Calculated properties

Formula	Symmetry	System	experimental value	Functional	Result
orthorhombic Cr2Se2ClI	Pmm2	-	-	r2SCAN	total magnetic moment per atom 1.00 μB per atom
monoclinic C7H5F2NO	P2_1	external pressure of 2 GPa	C7H5F2NO (P21) at ambient pressure: volume 10.34 Å³/atom (123 K, diffraction)	r2SCAN+D3(BJ)	cell volume per atom 8.8 Å³ per atom
monoclinic MgCdHg4Zn2Te8	Cm	-	-	PET-OMat-S (machine-learned potential)	cell volume per atom 34.7 Å³ per atom
orthorhombic V11Mo	Immm	+1.5% uniaxial strain parallel to [010]	-	r2SCAN	D(E) averaged from about 0.4 eV below to about 0.4 eV above E_F 1.484 states/eV per atom; energy relative to the unstrained structure 1.762 meV per atom; uniaxial stress σ (positive in tension) 2.818 GPa
orthorhombic RuAgPtNiAl4	Pmmm	-	-	PBEsol	Θ_D (elastic) 400.4 K
pyrochlore Lu2V2O7	Fd-3m	at 6 GPa	Lu2V2O7 (Fd-3m): net moment 0.176 μB/atom (at 5 K, by magnetisation measurements, on a polycrystal)	r2SCAN	total magnetic moment per atom 0.18 μB per atom
rhombohedral BaMgAgGa	R3m	external pressure of 6 GPa	-	v2-sregTM	D(E) averaged from about 0.2 eV below to about 0.2 eV above E_F 0.615 states/eV per atom; mean Fermi speed 3.422 10⁵ m/s
tetragonal FeCu4S5	I-4	-	-	HSE06	total magnetic moment per atom 0.20 μB per atom
hexagonal CsEuTe2	P6_3/mmc	-	-	r2SCAN	cell volume per atom 42.6 Å³ per atom
monoclinic Nb3WPt4Si4	Pm	-	-	PBEsol	D(E) averaged from about 0.4 eV below to about 0.4 eV above E_F 0.571 states/eV per atom
orthorhombic ScSeCl	Pmmn	-	-	r2SCAN+D3(BJ)	isotropic shear modulus μ (Hill approximation) 19.88 GPa; E_Hill 49.58 GPa; Poisson's ratio (Hill) 0.247
B11 TiAu	P4/nmm	-	TiAu (Pm-3m): volume 17.23 Å³/atom (diffraction)	SCAN	cell volume per atom 16.5 Å³ per atom
Ir2PtNi	I-4m2	-	-	HSE06	calculated VBM–CBM gap 0.00 eV
MgSiO3 post-perovskite	Cmcm	-	-	TASK	median energy of optical transitions 16.48 eV
orthorhombic Fe5Ir	Amm2	-	-	PBEsol+DMFT	maximum PM-phase persistent d-shell moment 0.509 μB; max. instantaneous d moment 1.940 μB; mass enhancement factor 1.626
tetragonal CsRbCd2SbAs	P4mm	-	-	HSE06	cell volume per atom 33.6 Å³ per atom